Simulation summary

Within SCAN+rVV10, FePt2Ga (I4/mmm) is found to have a magnetization M of 0.88 μB/atom.

Within r²SCAN, a Cd atom occupying a Sn lattice site (Cd_Sn) in SnYZn (P6₃/mmc) (1 of 12 replaced) is found to have a unit-cell parameter a of 4.472 Å, a unit-cell parameter c of 15.96 Å, a mean distance between the dopant and its 3 nearest neighbours of 2.612 Å and a volume change per atom of -0.498 %.

Within r²SCAN, the (100) surface plane of BiTe₃Y₄ (I4/mmm) (15.3 Å thin film) is found to have a specific surface energy of 0.41 J m-2.

Within HSE, the (112̄0) surface plane of AlAs₄B₃ (R3m) (7.0 Å thin film) (remark: doubtful: this k-mesh is coarse for a metal) is found to have an ionization energy of 5.58 eV.

Within MS-PBEl, the (112̄0) surface plane of BaCa₆ (R3̄) (8.2 Å thin film) (remark: doubtful: it includes the strain energy of another functional's geometry) is found to have a specific surface energy of 0.51 J m-2.

Within r²SCAN, BaCa2La3Ge3Sn3 (C2) is found to have a heat of formation of -0.77 eV/atom.

Within GGA-PBEsol, a neutral Cu interstitial (Cuᵢ) in S₈Sn₃V (R3̄m) (24 atoms per supercell, pure elements as reference) is found to have a defect formation energy of -1.20 eV.

Within SCAN+rVV10, the (110) surface plane of Br₅InTl₄ (I4/m) (22.0 Å thin film) is found to have an ionization energy of 5.28 eV.

Within HSE, a neutral O interstitial in YInSe2 (R3m) (28-atom cell) is found to have a theoretical max. energy gap near EF of 1.430 eV and a theoretical energy gap between occupied and unoccupied states of 1.430 eV.

Within r²SCAN, a neutral S vacancy (V_S) (site 2 of 2) in SSeSn (R3m) (24-site supercell) is found to have a theoretical max. energy gap near EF of 0.597 eV and a theoretical energy gap between occupied and unoccupied states of 0.597 eV. Experimentally, SSeSn (alloy, P-3m1) has a band gap of 1.59 eV (nanostructure, diffuse reflectance).

The (112̄0) surface plane of Cd₃STe₂ (P3m1) (6.6 Å thin film) was studied in HSE, where its E_vac − E_CBM equals 3.63 eV.

A Ni atom occupying an Au lattice site (Ni_Au) in AuCuMgY (F4̄3m) (1 of 8 replaced) was studied in HSE, where its electronic DOS in a window of about ±0.4 eV centered on the Fermi energy equals 0.540 states/eV per atom.

B₄Co₅La₂ (Fmmm) was studied in WC, where its electronic DOS in a window of about ±0.4 eV centered on the Fermi energy equals 0.492 states/eV per atom.

Within HSE, a neutral Se vacancy (V_Se) (site 2 of 5) in Se₅TaTe₃W₃ (P3m1) (48-site supercell) (remark: doubtful: the cells may differ in a second way, such as a distortion that only some of them made, so their differences needn't come from the stated change) is found to have an electronic DOS in a window of about ±0.4 eV centered on the Fermi energy of 0.165 states/eV per atom.

Within r2SCAN+SOC, the (100) surface of Ta4Nb4Mo (I4/mmm) (9.8 Å film) is found to have a work function of 3.68 eV.

Within GGA-PBEsol, Ag₄AuMg₂Pd₅ (Cm) is found to have a heat of formation of -0.30 eV/atom.

Li₂Lu₃NaRh₃Sb₃ (Imm2) was studied in GGA-PBEsol (remark: doubtful), where its orientationally averaged electronic relative permittivity εr,∞ equals 20.47 and its isotropically averaged refractive index n(λ → ∞) equals 4.524.

A neutral C vacancy (Vac_C) (site 1 of 3) in C₅Hf₄V (R3̄m) (30-site supercell) was studied in vdW-DF2, where its electronic DOS in a window of about ±0.4 eV centered on the Fermi energy equals 0.241 states/eV per atom.

Within GGA-PBEsol, Ge₃PbSi₂ (C222₁) is found to have a heat of formation of 0.14 eV/atom.

Within PET-OMat-S (machine-learned potential), a Zr atom occupying a W lattice site (Zr_W) in Pt₂W (Immm) (1 of 9 replaced) is found to have a substitution energy of -1.94 eV.

Within HSE, a neutral Si vacancy (V_Si) (site 3 of 3) in Nb₃Si₄Ti₃ (Amm2) (30 atoms per supercell, pure elements as reference) (remark: doubtful: it includes the strain energy of another functional's geometry) is found to have a defect formation energy of 3.79 eV.

Within HISS, a neutral Ti vacancy (site 2 of 4) in Ti6InBi (Amm2) (32-atom cell) is found to have an electronic DOS in a window of about ±0.4 eV centered on the Fermi energy of 0.754 states/eV per atom.

Within LDA, MgRhZr₂ (P4mm) is found to have an electronic DOS in a window of about ±0.2 eV centered on the Fermi energy of 0.505 states/eV per atom and an avg. Fermi velocity vF of 3.775 10⁵ m/s.

Within r²SCAN, the (110) surface plane of Ir₅MgW₄ (P4/mmm) (7.9 Å thin film) is found to have an electronic DOS in a window of about ±0.2 eV centered on the Fermi energy of 0.831 states/eV per atom.